DFT results

* Al3P2As [I-4m2]: PET-OMat-S (machine-learned potential) lowest q = 0 optical phonon frequency ν_opt (minus sign if imaginary) 102.8 cm^-1, mean phonon thermal conductivity κph at a temperature of 300 K 45.18 W/(m·K), κL perpendicular to c at 300 K 51.73 W/(m·K), isotopically pure lattice thermal conductivity κ_pure at 300 K, averaged over x, y and z 45.18 W/(m·K)
* HfSiSe [P4/nmm]: DFT (PBEsol) length of lattice vector a 3.572 angstrom, unit-cell parameter c 8.271 angstrom, mass density 8.985 g/cm³, average nearest-neighbor distance 2.659 angstrom; vs expt.: a = 3.63, c = 8.32 Å (diffraction), density 8.65 g/cm³ (tetragonal, X-ray density)
* fluorite-type AuGa2: WC volume per atom 19.3 Å3/atom; vs expt.: volume 18.57 Å³/atom (diffraction)
* LiGaS2 [I-42d]: DFT (PBEsol) volume per atom 19.7 Å3/atom; vs expt.: LiGaS2 (Pna21): volume 19.90 Å³/atom (diffraction)
* Cu3TaS4 [I-42m]: DFT (PBEsol) bulk elastic modulus 93 GPa
* B3 ZnO, uniaxial [111] strain of -3%: DFT (PBEsol) length of lattice vector a 4.534 angstrom, mass density 5.804 g/cm³, average nearest-neighbor distance 1.964 angstrom, smallest first-neighbour distance of oxygen 1.964 angstrom, first-shell O bond distance (max.) 1.964 angstrom, mean lateral strain ε_lat 0.933 %; vs expt.: unstrained ZnO (zinc blende, F-43m): a = 4.463 Å; unstrained ZnO (zincite, P63mc): density 5.68 g/cm³ (specific gravity)
* GaAlN2 [P3m1], -1% biaxial strain in the (11-20) plane: DFT (PBEsol) length of lattice vector a 3.130 angstrom, unit-cell parameter c 5.049 angstrom, mass density 4.795 g/cm³, average nearest-neighbor distance 1.899 angstrom, smallest first-neighbour distance of gallium 1.925 angstrom, first-shell Ga bond distance (max.) 1.950 angstrom
* TiO2(B): DFT (PBEsol) volume per atom 11.8 Å3/atom; vs expt.: TiO2 (P42/mnm): volume 10.39 Å³/atom (300 K, diffraction)